{"formula": "MgSc₂O", "sg": "R3m, rhombohedral", "xc": "DFT-PBEsol", "elastic Debye temperature [K]": 343.6}
{"formula": "ordered Ta₀.₅Nb₁.₅Ti₀.₅Hf₀.₅Si₂", "sg": "Pm, monoclinic", "xc": "DFT-PBEsol", "formation energy [eV per atom]": -0.80}
{"formula": "mercury selenide (HgSe)", "sg": "C2/m, monoclinic", "xc": "DFT (LDA)", "volume [Å³ per atom]": 22.8, "lab value": "HgSe (F-43m): volume = 28.15 Å³/atom (diffraction)"}
{"formula": "LiAuH₂", "sg": "R-3m, rhombohedral", "case": "-3% uniaxial strain along [11-20], other dimensions held", "xc": "DFT-HSE06", "mean distance to the nearest neighbour [Å]": 1.729, "shortest distance from H to its first shell of neighbours [Å]": 1.646, "longest distance from H to its first shell of neighbours [Å]": 1.646}
{"formula": "Zr₃CoPtNiAl₃", "sg": "P-6, hexagonal", "xc": "DFT-HSE06", "calculated band gap [eV]": 0.00}
{"formula": "BaCrF6", "sg": "R-3m", "xc": "MACE-MPA-0 (machine-learned potential)", "remark": "without LO-TO splitting", "highest zone-center phonon frequency [cm⁻¹]": 548}
{"formula": "K2NaTlI4", "sg": "P2/m", "xc": "sX-LDA", "calculated smallest direct gap [eV]": 3.752}
{"formula": "Zr2Nb2Zn", "sg": "I4/mmm", "xc": "PET-OMAD-S (machine-learned potential)", "bulk modulus [GPa]": 111}
{"formula": "GaAlO3", "sg": "R-3", "xc": "PET-OMAD-S (machine-learned potential)", "remark": "without LO-TO splitting", "highest zone-center phonon frequency [cm⁻¹]": 697}
{"formula": "SrCuSn₃", "sg": "I4mm, tetragonal", "case": "on the lattice of SrCuGe3", "xc": "rSCAN", "density of states within about 0.2 eV of the Fermi level [states/eV per atom]": 0.179}
{"formula": "magnesium oxide (MgO)", "case": "+0.5% uniaxial strain along [111]", "xc": "rigid-ion Morse (force field)", "volume [Å³ per atom]": 9.6, "lab value": "unstrained MgO (Fm-3m): volume = 9.35 Å³/atom (300 K, diffraction)"}
{"formula": "AgCu₃Al₄", "sg": "Cmmm, orthorhombic", "xc": "DFT-PBEsol", "volume [Å³ per atom]": 13.8}
{"formula": "AgCuZnGeTe₄", "sg": "I-4, tetragonal", "xc": "DFT-r2SCAN", "lattice constant a [Å]": 6.130, "lattice constant c [Å]": 12.29, "density [g/cm³]": 5.897, "mean distance to the nearest neighbour [Å]": 2.607, "shortest distance from Te to its first shell of neighbours [Å]": 2.556, "longest distance from Te to its first shell of neighbours [Å]": 2.742}
{"formula": "Si₃GeSn₂", "sg": "P3m1, trigonal", "case": "-2.25% biaxial strain in the (0001) plane", "xc": "GFN1-xTB (tight binding)", "volume [Å³ per atom]": 25.1}
{"formula": "BeO", "sg": "P42/mnm", "case": "+1.5% biaxial strain in the (110) plane", "xc": "DFT-PBEsol", "static dielectric constant": 7.2, "lab value": "unstrained BeO (P63mc): static permittivity = 6.8 (ceramic, at 1 MHz)"}
{"formula": "Ca4Cl5F3", "sg": "Pm", "xc": "r²SCAN+D3(BJ)-ATM", "remark": "doubtful: it includes the strain energy of another functional's geometry", "energy of mixing from CaF2 and CaCl2 in the Pnma structure [meV/atom]": 37.57}
{"formula": "In₃PAsSb", "sg": "Cm, monoclinic", "xc": "rVV10", "remark": "doubtful: it includes the strain energy of another functional's geometry", "formation energy [eV per atom]": -0.11}
{"formula": "Mo₂Ru", "sg": "I4/mmm, tetragonal", "xc": "DFT-PBEsol", "density of states within about 0.2 eV of the Fermi level [states/eV per atom]": 1.232, "mean Fermi velocity [10⁵ m/s]": 4.180, "shear modulus (Hill average) [GPa]": 72.98, "Young's modulus (Hill average) [GPa]": 201.7, "elastic constant C11 [GPa]": 362.5, "elastic constant C12 [GPa]": 262.7}
{"formula": "W₄Cr", "sg": "I4/m, tetragonal", "xc": "DFT-HSE06", "formation energy [eV per atom]": 0.25}
{"formula": "TiMoSi", "sg": "P-62m, hexagonal", "xc": "DFT-PBEsol", "volume [Å³ per atom]": 14.7}
{"formula": "Li₄NCl", "sg": "R-3m, rhombohedral", "case": "-0.5% biaxial strain in the (0001) plane", "xc": "rev-vdW-DF2", "energy relative to the unstrained cell [meV/atom]": 0.214, "mean in-plane stress, positive in tension [GPa]": -0.537}
{"formula": "ordered Hf₀.₅Zr₀.₅GeO₄", "sg": "I-4m2, tetragonal", "xc": "DFT-r2SCAN", "lattice constant a [Å]": 6.692, "lattice constant c [Å]": 6.267, "density [g/cm³]": 6.426, "mean distance to the nearest neighbour [Å]": 1.806, "mean distance from Ge to its 4 nearest neighbours [Å]": 1.742}
{"formula": "In₄AlNSb₄", "sg": "R3m, rhombohedral", "xc": "DFT-PBEsol", "lowest optical phonon at the zone centre (negative if imaginary) [cm⁻¹]": 22.70}
{"formula": "AgGaAl5", "sg": "P4/mmm", "xc": "DFT-HSE06", "formation energy [eV per atom]": 0.07}
{"formula": "Al5P4As", "sg": "Imm2", "xc": "DFT-PBEsol", "remark": "doubtful", "mean electron effective mass [electron masses]": 0.31}
{"formula": "Na₃HgF₆", "sg": "R3, rhombohedral", "case": "at 12 GPa", "xc": "DFT-r2SCAN", "change in volume [%]": -18.10}
{"formula": "CaBO₃", "sg": "P1, triclinic", "xc": "DFT (LDA)", "calculated smallest direct gap [eV]": 4.021}
{"formula": "Mg2Zn3SSe4", "sg": "R3m", "case": "+1.6% biaxial strain in the (10-10) plane", "xc": "PET-OMat-S (machine-learned potential)", "remark": "without LO-TO splitting", "highest zone-center phonon frequency [cm⁻¹]": 316}
{"formula": "beryllium telluride (BeTe)", "sg": "P4₂/mnm, tetragonal", "case": "at 2 GPa", "xc": "RS-DDH", "calculated band gap [eV]": 2.67, "lab value": "BeTe (F-43m) at ambient pressure: band gap = 2.8 eV (indirect)"}
{"formula": "MgGeTe₂", "sg": "P6₃mc, hexagonal", "xc": "r²SCAN+rVV10", "mean electron effective mass [electron masses]": 0.30}
{"formula": "Hg3HfTi2N6", "sg": "C2/m", "xc": "DFT-HSE06", "remark": "doubtful: two programs disagree under PBEsol", "mean distance to the nearest neighbour [Å]": 2.048}
{"formula": "delta-cesium lead triiodide", "xc": "DFT-HSE06", "calculated band gap [eV]": 3.18}